Computed values

CaRuO2Se (space group P4/mmm), at 10 GPa by DFT-LDA (remark: doubtful) -> net magnetic moment 0.00 μB/atom
IrO$_{4}$Sn (space group Cmmm, no. 65), (100) plane strained biaxially by +3%, remaining dimensions unchanged by GGA-PBE -> net magnetic moment 0.10 μB/atom
C$_{2}$GeMn$_{6}$Zn (space group P4/mmm, no. 123), +1.5% axial strain in the [001] direction by GGA-PBE -> net magnetic moment 0.80 μB/atom
CoFe$_{3}$ (space group P4/mmm, no. 123) by LAK -> net magnetic moment 2.46 μB/atom; vs experiment: CoFe3 (phase not stated): saturation moment per atom 2.5 μB (approximate peak value of Fe-Co alloys near this composition)
L10 FeNi, Cmmm starting structure by GGA-PBE -> net magnetic moment 1.63 μB/atom; vs experiment: FeNi (alloy, Fm-3m): saturation moment per atom 1.64 μB (magnetic induction)
HfKLaO$_{6}$Ru (space group F$\bar{4}$3m, no. 216) by vdW-DF-cx -> net magnetic moment 0.19 μB/atom
BiMnPdSb (space group P3m1, no. 156), biaxial ε$_{∥}$ = -0.75%, (0001) plane by GGA-PBEsol -> net magnetic moment 0.00 μB/atom
rubidium nickel trichloride (space group P6$_{3}$/mmc, no. 194), +2% axial strain in the [0001] direction by GGA-PBEsol -> net magnetic moment 0.40 μB/atom
CrCl3, sheet, -1.5% biaxial strain in its plane by DFT-LDA -> net magnetic moment 0.75 μB/atom
NiCrO4 (space group Cmcm), +0.8% biaxial strain in the (001) plane by DFT-LDA -> net magnetic moment 0.26 μB/atom
Fe2CoNi (space group Pmmm), -1% uniaxial strain along [010] by LAK -> net magnetic moment 2.02 μB/atom
CrMnP$_{2}$S$_{6}$ (space group C2, no. 5) by r2SCAN meta-GGA -> net magnetic moment 0.74 μB/atom
Fe$_{3}$RuSn$_{4}$ (space group R3, no. 146) by GGA-PBEsol -> net magnetic moment 0.57 μB/atom
AgCoZr2F11 (space group P-1) by PBE+U -> net magnetic moment 0.20 μB/atom
EuRu4Ni5Si4 (space group I4/mcm) by PBE+U -> net magnetic moment 0.49 μB/atom
Mn$_{3}$Sn$_{2}$V$_{3}$ (space group Amm2, no. 38) by r2SCAN meta-GGA (remark: doubtful) -> net magnetic moment 0.57 μB/atom
CaPdCoP2 (space group I-4m2) by optB88-vdW -> net magnetic moment 0.00 μB/atom
TiV (space group Cmmm, no. 65), lattice parameters set to TiNb values by GGA-PBE -> net magnetic moment 0.29 μB/atom
CuF$_{6}$Na$_{2}$V (space group P2$_{1}$/c, no. 14) by PBE+U -> net magnetic moment 0.20 μB/atom
rhenium(VI) chloride (space group R$\bar{3}$, no. 148), under 6 GPa pressure by GGA-PBEsol -> net magnetic moment 0.12 μB/atom
Gd3CoGe2 (space group Pnma) by PBE+U -> net magnetic moment 3.56 μB/atom
nickel hexathiohypodiphosphate (space group C2/m, no. 12), biaxial ε$_{∥}$ = -0.5%, (001) plane by rev-vdW-DF2 -> net magnetic moment 0.00 μB/atom
CoS$_{6}$Sr$_{2}$W (space group Fm$\bar{3}$m, no. 225), under 8 GPa pressure by DFT-LDA -> net magnetic moment 0.07 μB/atom
CrFe$_{2}$O$_{8}$Si$_{2}$ (space group P$\bar{1}$, no. 2) by PBE+U -> net magnetic moment 0.08 μB/atom
nickel (space group Im$\bar{3}$m, no. 229) by GGA-PBEsol -> net magnetic moment 0.54 μB/atom; vs experiment: Ni (bcc, Im-3m): saturation moment per atom 0.52 μB (film under 3.5 nm thick on GaAs(001))
CdFeTe$_{2}$ (space group P$\bar{4}$m2, no. 115), (001) plane strained biaxially by +3%, remaining dimensions unchanged by GGA-PBEsol -> net magnetic moment 0.00 μB/atom
Ag$_{2}$CrTa$_{2}$ (space group Fmmm, no. 69), under 7.5 GPa pressure by GGA-PBEsol -> net magnetic moment 0.69 μB/atom
CoLi$_{2}$Mn$_{3}$O$_{8}$ (space group R3m, no. 160), biaxial ε$_{∥}$ = +0.5%, (0001) plane by PBEsol+U -> net magnetic moment 0.43 μB/atom
Mn2NiSSe2 (space group P3m1) by r2SCAN meta-GGA (remark: doubtful) -> net magnetic moment 1.33 μB/atom
FeCo3Pt2 (space group P3m1) by r2SCAN meta-GGA -> net magnetic moment 1.48 μB/atom
L12 Fe$_{3}$Ni, biaxial ε$_{∥}$ = -3.6%, (111) plane by GGA-PBEsol -> net magnetic moment 1.27 μB/atom
Fe$_{3}$Mn (space group P4/mmm, no. 123) by LDA (VWN) -> net magnetic moment 1.76 μB/atom